r²SCAN gives AlY3O6 (Cmc2_1) a volume of 13.0 Å^3/atom.
rev-vdW-DF2 gives SiAs2Se4 (P2/m) (without spin polarization) a volume of 26.3 Å^3/atom.
r²SCAN predicts that Al2BiS4 (P4/nnc) has a volume of 24.8 Å^3/atom.
r²SCAN predicts that InGaTe2 (P63mc) has a volume of 34.5 Å^3/atom.
HSE06 predicts that strontium tellurite (P2_1/c) has a volume of 17.4 Å^3/atom. Measurements on SrTeO3 (C2) find a volume of 17.89 Å³/atom (295 K, diffraction).
r²SCAN gives germanium oxide (Pbcn) a volume of 9.2 Å^3/atom. In experiments on GeO2 (P42/mnm), the volume is 9.26 Å³/atom (diffraction).
r²SCAN predicts that fcc cobalt metal has a volume of 10.8 Å^3/atom. Experimentally, it has a volume of 11.13 Å³/atom (diffraction).
r2SCAN+rVV10 gives GaSr11Sb9 (Iba2) a volume of 33.8 Å^3/atom.
r2SCAN+rVV10 predicts that Y15Bi4Mg5AsSe15 (P4/mmm) has a volume of 25.2 Å^3/atom.
r²SCAN gives Ca2LaIr (Pnma) a volume of 30.7 Å^3/atom.
r2SCAN+rVV10 predicts that Dy4MgAl2ZrO12 (P-1) has a volume of 11.1 Å^3/atom.
r2SCAN+rVV10 gives ZnCdMgP2 (P3m1) a volume of 19.6 Å^3/atom.
r2SCAN+D4 gives ZrAt2 (P6_3/mmc) a volume of 34.1 Å^3/atom.
r²SCAN gives HfTa2C2 (Immm) a volume of 13.7 Å^3/atom.
r2SCAN+rVV10 gives SnCsH3 (R3m) a volume of 21.6 Å^3/atom.
r2SCAN+rVV10 predicts that Ca4LiNaSb2O2 (P2/m) has a volume of 20.4 Å^3/atom.